{"compound": "CdZn3Hg2S5Se", "space_group": "Cm", "system": "on the lattice of MgZn3Hg2S5Se", "method": "DFT (r2SCAN)", "remark": "without LO-TO splitting", "top zone-centre optical mode [cm^-1]": 327}
{"compound": "MnCoPtNi", "space_group": "Pmmm", "system": "-0.75% biaxial strain in the (001) plane", "method": "MACE-MPA-0 (machine-learned potential)", "remark": "without LO-TO splitting", "top zone-centre optical mode [cm^-1]": 246}
{"compound": "BeO", "space_group": "P42/mnm", "system": "+4.5% uniaxial strain along [100]", "method": "DFT (r2SCAN)", "remark": "without LO-TO splitting", "top zone-centre optical mode [cm^-1]": 985, "observed": "unstrained BeO (bromellite, P63mc): highest zone-centre phonon = 1097 cm⁻¹ (Raman)"}
{"compound": "Sc3Pt2In", "space_group": "P4/mmm", "method": "DFT (PBEsol)", "remark": "without LO-TO splitting", "top zone-centre optical mode [cm^-1]": 279}
{"compound": "CdHg3Se2Te2", "space_group": "Cmm2", "method": "PET-OMAD-S (machine-learned potential)", "remark": "without LO-TO splitting", "top zone-centre optical mode [cm^-1]": 169}
{"compound": "In2AlP2As", "space_group": "I-4m2", "system": "+0.8% biaxial strain in the (001) plane", "method": "DFT (r2SCAN)", "remark": "without LO-TO splitting", "top zone-centre optical mode [cm^-1]": 394}
{"compound": "BaO", "space_group": "F-43m", "method": "DFT (r2SCAN)", "remark": "without LO-TO splitting", "top zone-centre optical mode [cm^-1]": 265, "observed": "BaO (Fm-3m): highest zone-centre phonon = 146 cm⁻¹ (infrared TO mode)"}
{"compound": "PbSe2", "space_group": "P42/mnm", "method": "DFT (LDA)", "remark": "without LO-TO splitting", "top zone-centre optical mode [cm^-1]": 164}
{"compound": "GaSb2BAs4", "space_group": "P3m1", "method": "DFT (r2SCAN)", "remark": "without LO-TO splitting", "top zone-centre optical mode [cm^-1]": 532}
{"compound": "Nb2Co", "space_group": "I4/mcm", "system": "ε_biax = -3% in the (110) plane", "method": "DFT (PBEsol)", "remark": "without LO-TO splitting", "top zone-centre optical mode [cm^-1]": 356}
{"compound": "CaAgAsO4", "space_group": "Cmcm", "method": "DFT (r2SCAN)", "remark": "without LO-TO splitting", "top zone-centre optical mode [cm^-1]": 855}
{"compound": "K2HgSe", "space_group": "Fm-3m", "method": "vdW-DF2", "remark": "without LO-TO splitting", "top zone-centre optical mode [cm^-1]": 121}
{"compound": "L12 Ni3Fe", "space_group": "Pm-3m", "system": "+2.4% biaxial strain in the (001) plane", "method": "DFT (r2SCAN)", "remark": "without LO-TO splitting", "top zone-centre optical mode [cm^-1]": 287}
{"compound": "ordered Ta0.5Nb0.5Mo3", "space_group": "P4/mmm", "system": "ε_biax = +2% in the (100) plane", "method": "DFT (PBEsol)", "remark": "without LO-TO splitting", "top zone-centre optical mode [cm^-1]": 259}
{"compound": "Ag2InGaSSe3", "space_group": "P1", "method": "PET-OMAD-S (machine-learned potential)", "remark": "without LO-TO splitting", "top zone-centre optical mode [cm^-1]": 316}
{"compound": "Sr2CdBi2", "space_group": "Cmc2_1", "system": "at the lattice parameters of Sr2CdSb2", "method": "DFT (PBEsol)", "remark": "without LO-TO splitting", "top zone-centre optical mode [cm^-1]": 152}
{"compound": "Y3Pt2CuAl3", "space_group": "P-62m", "method": "MACE-MPA-0 (machine-learned potential)", "remark": "without LO-TO splitting", "top zone-centre optical mode [cm^-1]": 245}
{"compound": "NaAuS2", "space_group": "P4/mbm", "method": "DFT (PBEsol)", "remark": "without LO-TO splitting", "top zone-centre optical mode [cm^-1]": 330}
{"compound": "Sr2CoAuP", "space_group": "P4/mmm", "method": "PET-OMat-S (machine-learned potential)", "remark": "without LO-TO splitting", "top zone-centre optical mode [cm^-1]": 583}
{"compound": "MgPd3Au2", "space_group": "P-3m1", "system": "at the lattice parameters of MgPd3Cu2", "method": "PET-OMat-S (machine-learned potential)", "remark": "without LO-TO splitting", "top zone-centre optical mode [cm^-1]": 306}
{"compound": "CN", "space_group": "Pnnm", "system": "-1% uniaxial strain along [010]", "method": "optB88-vdW", "remark": "without LO-TO splitting", "top zone-centre optical mode [cm^-1]": 1309, "observed": "unstrained CN (Pbca): highest zone-centre phonon = 2340 cm⁻¹ (20 K, Raman spectroscopy)"}
{"compound": "Na2HfF6", "space_group": "P-31m", "method": "DFT (PBEsol)", "remark": "without LO-TO splitting", "top zone-centre optical mode [cm^-1]": 578}
{"compound": "YCo2Ge2", "space_group": "I4/mmm", "system": "ε_biax = -3% in the (001) plane", "method": "DFT (r2SCAN)", "remark": "without LO-TO splitting", "top zone-centre optical mode [cm^-1]": 332}
{"compound": "Ir2Te", "space_group": "P6_3/mmc", "method": "DFT (r2SCAN)", "remark": "without LO-TO splitting", "top zone-centre optical mode [cm^-1]": 162}